First-principles data

intermetallic Ba2Sn (space group Pnma, #62), barium self-interstitial / r²SCAN with HSE06 band edges / charge-state transition level (2+/+) referenced to the VBM: 0.34 eV / charge-state transition level (2+/+) under the CBM: 0.02 eV / charge-state transition level (+/0) referenced to the VBM: 0.36 eV / charge-state transition level (+/0) under the CBM: 0.01 eV
(131)-oriented intermetallic Y3Mg2Au3In surface (space group Amm2, #38), top layer MgAu, then Y / r²SCAN / E_vac − EF: 3.75 eV
cobalt scandium chloride CoSc7Cl12 (space group R-3, #148), (31-42) surface, top layer Sc, then CoSc5Cl12, from the bulk band edges / r²SCAN / ionization potential (IP): 3.62 eV
intermetallic TiMn2Pt (space group P4/mmm, #123) / r²SCAN / Mn–Pt nearest-neighbor distance: 2.73 Å / Ti–Mn nearest-neighbor distance: 2.73 Å
hexagonal Al4C4Si, carbon self-interstitial / r²SCAN with HSE06 band edges (remark: further charges may be stable) / charge-state transition level (4+/+) referenced to the VBM: 0.45 eV / charge-state transition level (4+/+) under the CBM: 1.49 eV / charge-state transition level (+/0) referenced to the VBM: 1.11 eV / charge-state transition level (+/0) under the CBM: 0.83 eV / charge-state transition level (0/2−) referenced to the VBM: 1.30 eV / charge-state transition level (0/2−) under the CBM: 0.64 eV
beta-As3V4, neutral vanadium monovacancy, Wyckoff 4i, x = 0.35, y = 0, z = 0.56, vanadium-rich growth / r²SCAN / formation energy without structural relaxation: 1.43 eV / Δμ_tot: 2.3 μ_B
(0001)-oriented H12K2N6Sn surface (space group R-3, #148), top layer K, then 3 H / r²SCAN / calculated surface band gap: 2.79 eV
(11-1)-oriented AlCuSeTe surface (space group Cc, #9), top layer Cu, then Se and Cu, from the bulk band edges / r²SCAN / CBM depth below vacuum: 3.53 eV
rutile GeO2, germanium monovacancy complexed with an oxygen monovacancy / HSE06 (remark: v_Ge–v_O can rearrange into a lower defect; v_Ge can rearrange into a lower defect) / binding energy of the complex (positive means attraction) for Fermi level in the middle of the gap: 4.37 eV
(01-12)-oriented Chevrel-phase HgMo6S8 surface, top layer S, then S and Mo / r²SCAN / azimuthally averaged tensile surface stress: 0.0 N/m
silver indium telluride AgIn5Te8 (space group P-42m, #111) / r²SCAN+rVV10 / hull distance: 0.0 meV/atom / cohesive energy: 3.00 eV atom⁻¹ / ρ: 5.78 g/cc / E_form (SOC): -0.393 eV atom⁻¹; vs expt.: formation enthalpy -0.375 eV per atom (at 298 K, by electromotive force measurements)
platinum rhodium telluride PtRhTe4 (space group P2/m, #10), (10-1) surface, top layer Te, then Pt and, on the other side, top layer Te, then Rh / r²SCAN+rVV10 / avg. surface energy γs: 0.69 J m-2 / half the trace of the mean surface stress tensor (tensile positive): 0.7 N/m
indium selenide In2Se3 (space group Cc, #9), antisite selenium on the indium sublattice, crystallographic site 4a located at 0.03, 0.26, 0.5 / r²SCAN+rVV10 with HSE06 band edges (remark: further charges may be stable) / number of unpaired electrons in the +3 charge state: 0.00 / number of unpaired electrons in the +1 charge state: 0.00 / number of unpaired electrons in the 0 charge state: 1 / number of unpaired electrons in the -1 charge state: 0.00
ZrTe (space group P-6m2) / r²SCAN / calculated energy gap: 0.00 eV
WMo2 (space group Fmmm), (001) surface, ending in Mo over W / r²SCAN / outward shift δz of outer Mo atoms with respect to mid-slab: -0.09 Å
Gd2V2O7 (space group C2), (001) surface, ending in O over V, from the bulk band edges / HSE06 / ionization potential (IP): 7.80 eV
InSiSe3 (space group C2/m), Se vacancy, site 4i at 0.31 0 0.39 / DD-RSH-CAM (remark: further charges may be stable; From another starting structure this defect rearranged the whole cell, so a lower form exists, its energies are upper limits, and its levels may be wrong) / charge-state transition level (2+/+) referenced to the VBM: 0.24 eV / charge-state transition level (2+/+) under the CBM: 1.20 eV / charge-state transition level (+/0) referenced to the VBM: 0.41 eV / charge-state transition level (+/0) under the CBM: 1.03 eV
strontium germanide Sr5Ge3 (space group I4/mcm, #140), (001) surface, top layer a half-occupied layer of Ge, then 2 Sr / r²SCAN / surface energy γ: 0.74 J m-2
monoclinic O2Zr (space group P21/c, #14), nitrogen-on-oxygen substitution complexed with a tantalum-on-zirconium substitution / PBE0 / charge-state transition level (5+/3+) referenced to the VBM: 1.60 eV / charge-state transition level (3+/0) referenced to the VBM: 1.96 eV / charge-state transition level (0/−) referenced to the VBM: 5.32 eV
CuPt-ordered GaAs0.5P0.5, phosphorus self-interstitial / r²SCAN with HSE06 band edges / ZPL for capture of a valence-band hole (initial charge state -1): 1.02 eV / E_rel (h⁺ capture at q = -1): 0.25 eV / average phonon energy for hole capture in charge state -1: 26 meV / HR factor S, lower limit (h⁺ capture, charge state -1): 9.6 / classical activation barrier to radiationless hole capture at a centre of charge -1: 0.59 eV / Eem (radiative h⁺ capture, initial charge -1): 0.77 eV
LaMgNi4 (space group F-43m), (100) surface, ending in 2 Ni over La and, on the other side, ending in Mg over 2 Ni / r²SCAN / avg. surface energy γs: 1.47 J m-2 / half the trace of the mean surface stress tensor (tensile positive): 1.8 N/m
(001)-oriented scheelite-type NaO4Re surface, top layer 2 O, then NaRe / r²SCAN / azimuthally averaged tensile surface stress: 0.6 N/m
Ag3NbS2Se2 (space group Cmm2, #35), fluorine-on-sulfur substitution / r²SCAN+rVV10 with HSE06 band edges / number of unpaired electrons in the +1 charge state: 0.00 / number of unpaired electrons in the 0 charge state: 1 / number of unpaired electrons in the -1 charge state: 0.00
Bi4Sb4Te9 (space group R-3m), random alloy / r²SCAN+rVV10 / heat of formation: -0.18 eV atom⁻¹